Computed values

Compound	Symmetry	expt.	Method	Mean atomic volume [A^3/atom]
rock-salt CsF	Fm-3m	volume = 27.11 Å³/atom (diffraction)	PBE+D3	27.7